Al6NiCoRu [#156] (lattice fixed to that of RuCoNiSi6) was studied in DFT (PBE), where its electronic density of states near the Fermi level (within about 0.2 eV) equals 0.449 states/eV per atom.
Within PBE0@PBE, P4S5 [#11] ([100], [010] shear strain component = +1.8%) is found to have a calculated E_gap of 3.9 eV.
Ca2Pd2Ge [Fdd2] (+0.5% biaxial strain in the (100) plane) was studied in DFT (PBEsol), where its d_max from Ge to its first coordination shell equals 2.514 Å and its strain perpendicular to the (100) plane equals -0.498 %.
Ba2SrTi3O9 [Pmm2] (+1% uniaxial strain along [010]) was studied in DFT (PBE), where its strain energy equals 0.761 meV atom⁻¹ and its applied uniaxial stress (σ > 0 for tension) equals 1.903 GPa.
NaAgN2O4 [Cm] was studied in SevenNet-l3i5+D3(BJ) (machine-learned potential) (remark: doubtful: it relaxed to a cell whose proportions differ from the given one's by over 8%), where its atomic volume equals 13 Å³/atom. When NaAgN2O4 (F222) is measured, the volume is 14.32 Å³/atom (diffraction).
Within SevenNet-0 (machine-learned potential), ZrHf3O8 [#115] (biaxially strained by +1% in the (100) plane) is found to have an atomic volume of 12 Å³/atom.
cubic CsPbBr3 [Pm-3m] (-1.6% uniaxial strain along [111]) was studied in DFT (PBE) (remark: doubtful: the result may have an error that comes from the set-up or the analysis), where its effective mass of electrons equals 0.23 m_e.
Within revTPSS, ZrTiO4 [Pmmn] (remark: doubtful) is found to have a hole effective mass m_h* harmonically averaged over directions of 1.130 m_e.